Computed values

According to HSE06, rhombohedral LiScSnPbO6 (R3) has a calculated bandgap of 2.96 eV.
At the PBEsol level, monoclinic Zr5Te (C2/m) shows a lowest Γ-point phonon frequency excluding acoustic modes (imaginary reported as negative) of 83.64 cm⁻¹.
According to HSE06, TiAl3-type VPt3 (biaxial ε∥ = +1%, (100) plane) has a magnetization M of 0.31 μB per atom. In the lab, unstrained VPt3 (I4/mmm) shows a saturation moment per atom of 0.025 μB (4.2 K, high-field magnetization to 150 kOe).
According to PBEsol+SOC, cubic Ni3Sb (Pm-3m) has a mean density of states in a window of roughly ±0.4 eV centred on EF of 0.782 states/eV per atom.
According to r2SCAN, monoclinic ZnGePAs (Cc) has a heat of formation of -0.26 eV atom⁻¹.
At the SevenNet-l3i5 (machine-learned potential) level, cassiterite (SnO2) shows a volume per atom of 12.6 Å³ per atom. As measured, SnO2 (P42/mnm) has a volume of 11.92 Å³/atom (diffraction).
At the r²SCAN+D4 level, rhombohedral NaH3N3C3O3Cl (R3m) (biaxial ε∥ = -2.25%, (0001) plane) (remark: without LO-TO splitting) shows a highest optical phonon frequency at Γ of 3274 cm⁻¹.
According to r2SCAN, rhombohedral TiSiC2 (R3m) (+2% biaxial strain in (0001), no Poisson relaxation) has a calculated min. direct gap of 1.432 eV.